Within r2SCAN+D3(BJ)-ATM, the calcium copper oxide CaCu2O3 (Pmmn, No. 59) (under biaxial strain of -1% in the (001) plane) is found to have a cell volume per atom of 11.9 Å^3/atom.

Within OFR2, Hf3NbAl12 intermetallic (Im-3m, No. 229) (remark: doubtful: it includes the strain energy of another functional's geometry) is found to have an E_f of -0.36 eV atom⁻¹.

the calcium cobalt phosphide CaCo2P2 (I4/mmm, No. 139) was studied in optPBE-vdW, where its density of states within about 0.2 eV of the Fermi energy equals 0.554 states/eV per atom, its spin polarization near the Fermi level equals 26.95 %, its maximum local spin moment equals 0.566 μB, its MCA energy (positive for easy-axis anisotropy) equals -0.015 meV atom⁻¹, its MAE per unit volume (positive for easy-axis anisotropy) equals -0.167 MJ/m³ and its orbital moment of the most magnetic element equals 0.026 μB. Measurements on it find an ordered moment of 0.35 μB (single crystal, for Co, 4.2 K, zero-field 59Co NMR).

Within DFT-PBEsol, Rb2CaSe2O8 (R-3m) is found to have a cell volume per atom of 15.5 Å^3/atom.

Within DFT-r2SCAN, the rhenium aluminum gallium silicide Re2AlGaSi2 (Pmma, No. 51) is found to have a cell volume per atom of 13.6 Å^3/atom.

Within DFT-HSE06, Bi2O3 (P-421c) (-0.5% uniaxial strain along [110]) is found to have a cell volume per atom of 17.6 Å^3/atom. Measurements on unstrained Bi2O3 (P-421c) find a volume of 16.88 Å³/atom (diffraction).

Within MACE-MPA-0 (machine-learned potential), Mg3Pd4Cd2 intermetallic (P-3m1, No. 164) is found to have a GH of 21.78 GPa, a Hill Young's modulus EH of 59.93 GPa, a C11 of 147.2 GPa, a C12 of 60.96 GPa, a C13 of 44.92 GPa and a C33 of 131.7 GPa.

Within rev-vdW-DF2, α-carbon monoxide (P213, No. 198) (under uniaxial strain of -2.4% in the [001] direction) is found to have a strong-absorption onset (α = 10 μm⁻¹) of 5.785 eV, an optical reflectance for 589 nm light of 3.365 %, a 589 nm refractive index of 1.449, an imaginary part of the refractive index at 589 nm of 0.000, a 193 nm refractive index of 1.602 and an imaginary part of the refractive index at 193 nm of 0.328. Experimentally, CO (P213) has a refractive index of 1.3 (film, at 632.8 nm, 20 K, laser interferometry).

Within CHGNet 0.3.0 (machine-learned potential), K4InBrCl4 (Cm, No. 8) (under biaxial strain of -2.4% in the (001) plane) is found to have an E(ε) − E(0) of 2.967 meV atom⁻¹ and a ⟨σ∥⟩ (tension positive) of -0.601 GPa.

K2SCl4Br2 (I4/mmm, No. 139) was studied in DFT-PBEsol, where its E_f equals -1.03 eV atom⁻¹.

Within r2SCAN+D3(BJ), B19 WIr (under uniaxial strain of +1.2% in the [001] direction) is found to have a density of states within about 0.2 eV of the Fermi energy of 0.612 states/eV per atom, an E(ε) − E(0) of 3.375 meV atom⁻¹ and a uniaxial stress σ (positive in tension) of 6.297 GPa.

Within DFT-PBEsol, NpPd2Ge2 (I4/mmm) is found to have a calculated energy gap of 0.00 eV.